DFT results

[PBEsol] (11-20)-oriented IrCo2 surface (P-6m2, #187), 5.2 Å film (remark: not the ground state): density of states within about 0.2 eV of the Fermi level = 1.286 states/eV per atom, spin polarisation near the Fermi level = -33.99 %, largest spin moment on one atom = 1.902 μB
[HSE06@PBE] stishovite (SiO2) (P42/mnm), (100) surface, 6.3 Å film: calculated band gap = 6.7 eV; vs expt.: bulk SiO2 (P42/mnm): optical gap 8.75 eV (single crystal, 290 K, optical absorption threshold)